Calculated properties

When PbS0.5Se0.5 (alloy, Fm-3m) at ambient pressure is measured, the band gap is 0.33 eV (300 K).
Task: estimate the DFT-HSE06 result for Pb2SSe (R-3m) (external pressure of 0.5 GPa).
Answer: computed direct band gap 0.693 eV

Task: estimate the HSE06@PBE result for scheelite-type AgReO4 (biaxial ε_∥ = +3.6%, (100) plane).
Answer: computed direct band gap 4.025 eV

Q: What does PBE0 give for SiSe2 (P3121)?
A: The computed direct band gap is 3.207 eV.

Q: What does HSE06+D3(BJ) give for Mg2CdHg3O6 (R3) (biaxial ε_∥ = +1%, (0001) plane)?
A: The computed direct band gap is 0.699 eV.

Experiment gives SnO2 (P42/mnm) a band gap of 3.6 eV (300 K, optical).
Q: What does HSE06@PBE give for SnO2 (C2/c)?
A: The computed direct band gap is 2.747 eV.

Task: estimate the DFT-PBE result for Y2Sc4AlN7 (Imm2) (+1% strain applied along the [100] axis).
Answer: computed direct band gap 0.438 eV

Q: What does DFT-PBE give for Sr2ScTaO6 (P4/mmm)?
A: The computed direct band gap is 1.512 eV.

Q: What does PBE0@PBE give for Mg3Zn5O8 (Pm)?
A: The computed direct band gap is 4.014 eV.

Task: estimate the HSE06@PBE result for CdSnO2 (P4mm) (external pressure of 2 GPa).
Answer: computed direct band gap 1.593 eV

Q: What does DFT-r2SCAN give for SrCdO2 (P4/mmm)?
A: The computed direct band gap is 0.894 eV.

Task: estimate the HSE06@PBE result for GaAl2Sb3 (P3m1) (+2.4% strain along the [0001] axis, no transverse cell relaxation).
Answer: computed direct band gap 0.845 eV

Task: estimate the DFT-r2SCAN result for Si2GeO6 (C222) (biaxial ε_∥ = -2.4%, (001) plane).
Answer: computed direct band gap 5.157 eV

Task: estimate the DFT-HSE06 result for SnGeO4 (P-3m1).
Answer: computed direct band gap 3.826 eV

Q: What does GW (G0W0 from PBEsol) give for Ge4SSe2Te (Pm)?
A: The computed direct band gap is 0.928 eV.

Task: estimate the DFT-HSE06 result for a nanosheet of ZnGeI4.
Answer: computed direct band gap 2.758 eV

Q: What does GW (G0W0 from PBE) give for ZnSiN2 (P3m1) (+2.4% biaxial strain in the (0001) plane)?
A: The computed direct band gap is 1.471 eV.

As measured, TiO2 (anatase, I41/amd) has a smallest direct gap of 3.5 eV.
Task: estimate the DFT-PBE result for TiO2 (P6222).
Answer: computed direct band gap 3.433 eV

Task: estimate the DFT-PBEsol result for TaVSe5 (Pm).
Answer: computed direct band gap 0.498 eV

In experiments on unstrained CrSi2 (P6222), the smallest direct gap is 0.67 eV (optical absorption).
Q: What does GW (G0W0 from PBE) give for CrSi2 (P6422) (+2.4% strain along the [0001] axis, no transverse cell relaxation)?
A: The computed direct band gap is 0.761 eV.

In the lab, InTe (P63/mmc) shows a band gap of 2.1 eV (film, 1 layer, scanning tunnelling spectroscopy).
Q: What does PBE+D3 give for InTe (P63/mmc)?
A: The computed direct band gap is 0.165 eV.

Task: estimate the MS2 result for CsBaI3 (Pm-3m) (at the lattice parameters of CsPbI3).
Answer: computed direct band gap 4.100 eV

Task: estimate the HSE06@PBE result for In5Ga3O12 (P1) (biaxial ε_∥ = +2%, (001) plane).
Answer: computed direct band gap 2.444 eV

When unstrained SiC (cubic, F-43m) is measured, the smallest direct gap is 6.0 eV (300 K).
Q: What does DFT-PBEsol give for 14H-SiC (+1.6% strain applied along the [1-100] axis)?
A: The computed direct band gap is 2.742 eV.

Q: What does PBE+D3(BJ) give for InGa2AlSe4 (P3m1) ((0001) biaxial strain, ε_∥ = +2%, ε_⊥ = 0)?
A: The computed direct band gap is 0.524 eV.